Calculated properties

Task: estimate the DFT-PBEsol result for Ag₂HgGeS₂Te₂ (Fmm2) (cell parameters taken from Ag₂HgSnS₂Te₂) (remark: without LO-TO splitting).
Answer: highest Γ-point phonon frequency 303 cm^-1

Q: What does PET-OMat-S (machine-learned potential) give for ZnO (shear strain of +4.5% between the [11̄00] and [112̄0] directions) (remark: without LO-TO splitting)?
A: The highest Γ-point phonon frequency is 513 cm^-1.
When unstrained ZnO (P63mc) is measured, the highest zone-centre phonon is 551.7 cm⁻¹ (single crystal, 10 K, inelastic neutron scattering).

Task: estimate the hybrid DFT (HSE06) result for Zn₂Cd₃SSe₄ (Imm2) (+1.5% equibiaxial strain in (001), other strain components zero) (remark: without LO-TO splitting).
Answer: highest Γ-point phonon frequency 271 cm^-1

Task: estimate the hybrid DFT (HSE06) result for Zn3Al (C2/m) (+2% biaxial strain in the (010) plane, other dimensions held) (remark: without LO-TO splitting).
Answer: highest Γ-point phonon frequency 245 cm^-1

Task: estimate the SevenNet-l3i5 (machine-learned potential) result for tetrataenite (NiFe) (under biaxial strain of +1.5% in the (110) plane) (remark: without LO-TO splitting).
Answer: highest Γ-point phonon frequency 226 cm^-1

Task: estimate the DFT-PBEsol result for BAl₃P₃Sb (Pmm2) (remark: without LO-TO splitting).
Answer: highest Γ-point phonon frequency 531 cm^-1

Q: What does PET-OMAD-S (machine-learned potential) give for Au₂HgSnSeTe₃ (Cm) (remark: without LO-TO splitting)?
A: The highest Γ-point phonon frequency is 187 cm^-1.

Task: estimate the PET-MAD-S 1.6 (machine-learned potential) result for CaP₄ (P2₁/c) (remark: without LO-TO splitting).
Answer: highest Γ-point phonon frequency 473 cm^-1

Q: What does DFT (r2SCAN) give for ordered In₁.₅Al₀.₅Se₃ (R3) (+1.5% equibiaxial strain in (0001), other strain components zero) (remark: without LO-TO splitting)?
A: The highest Γ-point phonon frequency is 237 cm^-1.

Q: What does PET-OMat-S (machine-learned potential) give for L12 Ni₃Co (remark: without LO-TO splitting)?
A: The highest Γ-point phonon frequency is 275 cm^-1.

Task: estimate the r²SCAN+D4 result for Li₂HgBr₄ (I4̄2m) (P = 1 GPa) (remark: without LO-TO splitting).
Answer: highest Γ-point phonon frequency 349 cm^-1

Task: estimate the DFT (r2SCAN) result for WAlO₄ (C2/m) (under biaxial strain of -1% in the (001) plane) (remark: without LO-TO splitting).
Answer: highest Γ-point phonon frequency 904 cm^-1